- Li₁₂Na₃O₁₆RbSi₄ (space group I4/m): HSE06 high-frequency dielectric constant 2.50, refr. index 1.58, n_max − n_min 0.006, sub-gap reflectivity R 0.051, electronic contribution to the polarizability 29.5 Å³ per formula unit
- C₁₀H₈CoN₆O₄S₂ (space group P1̄): r2SCAN+rVV10 and HSE06 high-frequency dielectric constant 3.42, lattice contribution to the static dielectric constant 1.59, refr. index 1.85, n_max − n_min 0.357, sub-gap reflectivity R 0.089, electronic contribution to the polarizability 35.9 Å³ per formula unit
- Zn3TeS2 (space group Cc): r²SCAN high-frequency dielectric constant 6.35, lattice contribution to the static dielectric constant 3.27, refr. index 2.52, n_max − n_min 0.017, sub-gap reflectivity R 0.186, electronic contribution to the polarizability 20.4 Å³ per formula unit
- AgSb2F12 (space group P-1): HSE06 high-frequency dielectric constant 2.29, refr. index 1.51, n_max − n_min 0.091, sub-gap reflectivity R 0.042, electronic contribution to the polarizability 14.7 Å³ per formula unit
- N₁₁P₆Rb₃ (space group P4₁32): r²SCAN high-frequency dielectric constant 3.32, lattice contribution to the static dielectric constant 4.36, refr. index 1.82, n_max − n_min 0.000, sub-gap reflectivity R 0.085, electronic contribution to the polarizability 30.4 Å³ per formula unit
- BeCd₃Te₄ (space group P4̄3m): HSE06 high-frequency dielectric constant 7.08, refr. index 2.66, n_max − n_min 0.000, sub-gap reflectivity R 0.206, electronic contribution to the polarizability 39.9 Å³ per formula unit
- kappa-gallium oxide: HSE06 high-frequency dielectric constant 3.71, refr. index 1.93, n_max − n_min 0.028, sub-gap reflectivity R 0.100, electronic contribution to the polarizability 5.75 Å³ per formula unit; vs experiment: Ga2O3 (C2/m): electronic permittivity 3.61; Ga2O3 (Pna21): refractive index 1.94 (film, 185 nm, at 633 nm, spectroscopic ellipsometry)
- antifluorite sodium sulfide: HSE06 high-frequency dielectric constant 3.17, refr. index 1.78, n_max − n_min 0.000, sub-gap reflectivity R 0.079, electronic contribution to the polarizability 6.91 Å³ per formula unit
- cesium beryllium phosphate (space group Pnma): HSE06 high-frequency dielectric constant 2.56, refr. index 1.60, n_max − n_min 0.003, sub-gap reflectivity R 0.053, electronic contribution to the polarizability 8.11 Å³ per formula unit
- MnO₆Pd₂ (space group P3̄1m): r2SCAN+rVV10 and HSE06 high-frequency dielectric constant 7.83, lattice contribution to the static dielectric constant 4.98, refr. index 2.80, n_max − n_min 1.329, sub-gap reflectivity R 0.224, electronic contribution to the polarizability 16.3 Å³ per formula unit
- Ca₃Ge₂Sr (space group Pmc2₁): r²SCAN high-frequency dielectric constant 12.6, lattice contribution to the static dielectric constant 12.5, refr. index 3.55, n_max − n_min 0.114, sub-gap reflectivity R 0.314, electronic contribution to the polarizability 33.2 Å³ per formula unit
- HgAl2S4 (space group I-4): r²SCAN high-frequency dielectric constant 5.26, lattice contribution to the static dielectric constant 4.68, refr. index 2.29, n_max − n_min 0.088, sub-gap reflectivity R 0.154, electronic contribution to the polarizability 22.3 Å³ per formula unit